First-principles data

Compound	Symmetry	Case	Method	Remark	Highest optical phonon frequency at Γ [1/cm]	experiment
Ca2N	R-3m	-	PBEsol	without LO-TO splitting	408	-
CuAu-I AlAs2Ga	-	-	PET-OMAD-S (machine-learned potential)	without LO-TO splitting	358	-
NaCl-type CsF	-	ε_biax = -2% in the (001) plane	PBEsol	without LO-TO splitting	143	CsF (Fm-3m): highest zone-centre phonon 127 cm⁻¹ (film, far-infrared transmission)
HfZrB2	P4/mmm	-	PBE	without LO-TO splitting	542	-
delafossite CuAlO2	R-3m	-	rigid-ion Morse (force field)	without LO-TO splitting	944	highest zone-centre phonon 767.2 cm⁻¹ (rhombohedral delafossite, Raman spectroscopy)
B2 AlCo	Pm-3m	pressurized to 3 GPa	PBEsol	without LO-TO splitting	351	-
CHfN2Ti2	P-3m1	-	PBEsol	without LO-TO splitting	628	-
Al2LiPd	Fm-3m	-	PBEsol	without LO-TO splitting	434	-
D022 Al3Ta	I4/mmm	ε_biax = -2.4% in the (110) plane	EAM (force field)	without LO-TO splitting	314	-
BInSb2	P-4m2	-	PET-OMAD-S (machine-learned potential)	without LO-TO splitting	490	-
MgO2Zn	R-3m	-	PET-OMAD-S (machine-learned potential)	without LO-TO splitting	535	-
CsCl-type AgMg	-	-	r²SCAN	without LO-TO splitting	205	-
LiI	Fm-3m	-	MACE-MPA-0 (machine-learned potential)	without LO-TO splitting	88	LiI (Fm-3m): highest zone-centre phonon 144 cm⁻¹ (film, far-infrared transmission)
In2Zn	Fm-3m	-	PET-OMat-S (machine-learned potential)	without LO-TO splitting	115	-
h-ScN	P63/mmc	-	PBEsol	without LO-TO splitting	502	ScN (Fm-3m): highest zone-centre phonon 340.7 cm⁻¹ (film, spectroscopic ellipsometry)
LuRu2Si2	I4/mmm	-	PET-OMAD-S (machine-learned potential)	without LO-TO splitting	428	-
Al2LiRu	Fm-3m	-	PBEsol	without LO-TO splitting	456	-
WMoC	I41md	-	PET-OMat-S (machine-learned potential)	without LO-TO splitting	718	-
α-AlF3	R-3c	at 5 GPa	PBEsol	without LO-TO splitting	690	-
hexagonal La2O3	-	-2.4% [0001] uniaxial strain	PBEsol	without LO-TO splitting	443	unstrained La2O3 (P-3m1): highest zone-centre phonon 408 cm⁻¹ (single crystal, Raman spectroscopy)
CNNbV	P3m1	-	r²SCAN	without LO-TO splitting	689	-
cubic Laves phase LaAl2	Fd-3m	-	PBEsol	without LO-TO splitting	329	-
PbS2Zn	P-4m2	-	PET-OMAD-S (machine-learned potential)	without LO-TO splitting	282	-
MoSiW	R3m	-	r²SCAN	without LO-TO splitting	373	-
CLi	Immm	-	PBEsol	without LO-TO splitting	1888	highest zone-centre phonon 1872 cm⁻¹ (powder, Raman at room temperature)
antifluorite Mg2Sn	Fm-3m	ε_biax = -1.5% in the (001) plane	PET-MAD-S 1.6 (machine-learned potential)	without LO-TO splitting	234	unstrained Mg2Sn (antifluorite, Fm-3m): highest zone-centre phonon 221 cm⁻¹ (ceramic, 300 K, Raman spectroscopy)
alpha-Ti	P63/mmc	-2.4% biaxial strain in the (0001) plane	MEAM (force field)	without LO-TO splitting	260	-
TaNb3	P4/mmm	-	PET-OMat-S (machine-learned potential)	without LO-TO splitting	207	-
AsB2N	P-4m2	-1.5% [110] uniaxial strain	PBEsol	without LO-TO splitting	840	-
Al2BP3	I-4m2	-	PBEsol	without LO-TO splitting	640	-
AlCNb	P4/nmm	-	PET-MAD-S 1.6 (machine-learned potential)	without LO-TO splitting	733	-
NiSc	Pm-3m	pressurized to 8 GPa	PBEsol	without LO-TO splitting	223	-